Compound, Space group, experimental value, Theory, Remark, Result
Cs2RbKV2O7, C2/m, -, r2SCAN, -, electron band mass 5.00 m_0
GdPd2Cd, P63/mmc, -, r2SCAN, -, nearest-neighbour Pd–Cd distance 2.76 Å; nearest-neighbour Gd–Pd distance 3.00 Å
Pd2CuAu3, Cmmm, -, r2SCAN, -, Pd 4d contribution to N(E_F) in states per eV per Pd atom 0.48; Cu 3d contribution to N(E_F) in states per eV per Cu atom 0.088; Au 5d contribution to N(E_F) in states per eV per Au atom 0.12
LiZrO(PO4), C2/c, -, r2SCAN, -, energy above the convex hull 41 meV/atom; cohesive energy per atom 6.07 eV/atom; density 3.45 g cm⁻³
Cu3Ag, P-1, -, r2SCAN, -, bare Drude plasma energy 8.64 eV; smallest principal value of unscreened ħω_p 8.41 eV; −ε_1/ε_2 at 633 nm 1.7; opaque-surface solar absorptance α_sol 18 %; daylight transmittance of a 10 nm film 44 %; energy width ΔE of the hyperbolic window 0.00 eV
Rb2CaPaSe4, P2/m, -, r²SCAN+rVV10, -, nearest-neighbour Pa–Se distance 2.84 Å; nearest-neighbour Ca–Se distance 2.98 Å; nearest-neighbour Rb–Se distance 3.37 Å
CaRh2Zn3, P6/mmm, -, r2SCAN, -, bare Drude plasma energy 3.32 eV; smallest principal value of unscreened ħω_p 2.74 eV; lowest bulk plasmon energy 6.31 eV; −ε_1/ε_2 at 633 nm 0.23; opaque-surface solar absorptance α_sol 44 %; daylight transmittance of a 10 nm film 34 %
Rh2AgZn9, P4/mmm, -, r2SCAN, -, optical absorption per unit volume of a small spherical particle in water between 400 and 700 nm 21 μm²/μm³; optical absorption per unit volume of a small spherical particle in water between 700 and 1350 nm 3.1 μm²/μm³
Ba2SrFe2O6, I4/mmm, -, r²SCAN+U, -, largest sphere-integrated spin magnetic moment 3.75 μB
Sc2Zr2Zn, I4/mmm, -, r2SCAN, -, optical absorption per unit volume of a small spherical particle in water between 400 and 700 nm 18 μm²/μm³; optical absorption per unit volume of a small spherical particle in water between 700 and 1350 nm 5.2 μm²/μm³
Cu2Au3Al, Cmmm, -, r2SCAN, -, ε_2 at 0.5 eV excluding the intraband (Drude) term 113; ε_2 at 0.75 eV excluding the intraband (Drude) term 41; ε_2 at 1 eV excluding the intraband (Drude) term 17; ε_2 at 1.25 eV excluding the intraband (Drude) term 8.7; ε_2 at 1.5 eV excluding the intraband (Drude) term 5.4; ε_2 at 2 eV excluding the intraband (Drude) term 4.9
HoPt2Si, Pnma, -, r2SCAN, -, ε_2 at 3 eV excluding the intraband (Drude) term 13; ε_2 at 5 eV excluding the intraband (Drude) term 8.0
RbAuUTe3, Cmcm, -, r²SCAN+rVV10 shifted to the HSE06 gap, -, "RI (long-wavelength limit) 2.83; ε_inf 8.00; real refractive index (589 nm) 3.31; birefringence in the long-wavelength limit 0.413; birefringence Δn at 589 nm 0.589; E_onset (direct absorption, α = 1/μm) 1.60 eV"
Zr6Ni20P13, P-6, volume = 12.54 Å³/atom (diffraction), r2SCAN, -, average volume per atom 12.4 Å^3/atom
Ba2Pt6GeSi, C2/m, -, r2SCAN, -, average volume per atom 21.4 Å^3/atom
SrAg2S2, I41/amd, -, r2SCAN, -, E(VB) − E(VB−1) 0.00 eV
ordered IrGe0.5Si0.5, P21/c, -, r2SCAN, "metallic, and in good metals electrons carry most of the heat", B/G 2.47; speed of longitudinal sound waves 4.86 km/s; shear sound velocity 2.49 km/s; mean acoustic wave velocity 2.79 km/s; Debye temperature θ_D 338 K; minimum phonon thermal conductivity 0.91 W/(m·K)
Zr5W, Cm, -, r2SCAN, -, mean atoms-in-molecules (AIM) basin volume for Zr 20.7 Å³; mean atoms-in-molecules (AIM) basin volume for W 27.7 Å³
Cs3V2Cl9, P63/mmc, -, r²SCAN+U+rVV10, -, mean local plus induced spin moment per V atom 2 μB
La3Mg3Al8, Immm, -, r2SCAN, -, mean atoms-in-molecules (AIM) basin volume for La 24.6 Å³; mean atoms-in-molecules (AIM) basin volume for Mg 10.7 Å³; mean atoms-in-molecules (AIM) basin volume for Al 26.1 Å³
AuRhSnS3, Cmcm, -, r2SCAN, -, electric field gradient V_zz at Rh 4.17 ×10²¹ V/m²; Rh quadrupolar asymmetry parameter η_Q 0.52; electric field gradient V_zz at Sn -16.2 ×10²¹ V/m²; Sn quadrupolar asymmetry parameter η_Q 0.33
Mg5Pt2Ga5, C2/m, -, r2SCAN, -, "lightness (L*) 86; CIELAB a* (+ red, − green) 0.00; b* value 2; CIELAB chroma C* 2"
Mn2Rh2O7, Fd-3m, -, r²SCAN+U, -, mean atoms-in-molecules (AIM) basin volume for Mn 9.2 Å³; mean atoms-in-molecules (AIM) basin volume for Rh 10.6 Å³; mean atoms-in-molecules (AIM) basin volume for O 10.9 Å³
Sr6As3N, P21/c, -, r²SCAN+rVV10, -, nearest-neighbour Sr–N distance 2.61 Å; nearest-neighbour Sr–As distance 3.00 Å
Mg4Pt2InSi, P-6m2, -, r2SCAN, -, "lightness (L*) 77; CIELAB a* (+ red, − green) 5; b* value 7; CIELAB chroma C* 8"
Sc2PtAl, P4/mmm, -, r2SCAN, -, bare Drude plasma energy 4.29 eV; smallest principal value of unscreened ħω_p 3.52 eV; lowest bulk plasmon energy 13.79 eV; −ε_1/ε_2 at 633 nm 0.13; opaque-surface solar absorptance α_sol 43 %; daylight transmittance of a 10 nm film 27 %
Rh4Zn2AlSn, P4/mmm, -, r2SCAN, -, mean atoms-in-molecules (AIM) basin volume for Rh 17.8 Å³; mean atoms-in-molecules (AIM) basin volume for Zn 10.6 Å³; mean atoms-in-molecules (AIM) basin volume for Al 5.8 Å³; mean atoms-in-molecules (AIM) basin volume for Sn 14.3 Å³
CaPd4Si3, P4/mmm, -, r2SCAN, -, stiffness coefficient c11 188 GPa; stiffness coefficient c12 99.4 GPa; stiffness coefficient c13 102 GPa; stiffness coefficient c33 230 GPa; stiffness coefficient c44 55.4 GPa; stiffness coefficient c66 18.5 GPa
petzite Ag3AuTe2, -, -, r2SCAN, -, B/G 3.99; speed of longitudinal sound waves 2.62 km/s; shear sound velocity 1.13 km/s; mean acoustic wave velocity 1.28 km/s; Debye temperature θ_D 133 K; minimum phonon thermal conductivity 0.33 W/(m·K)
Na5Br4Cl, Immm, -, HSE06, -, calculated band gap 5.54 eV
TaRuAs, F-43m, -, r2SCAN, -, E(VB) − E(VB−1) 0.00 eV
Ca2PaIr2, C2/c, -, r2SCAN, -, average volume per atom 25.1 Å^3/atom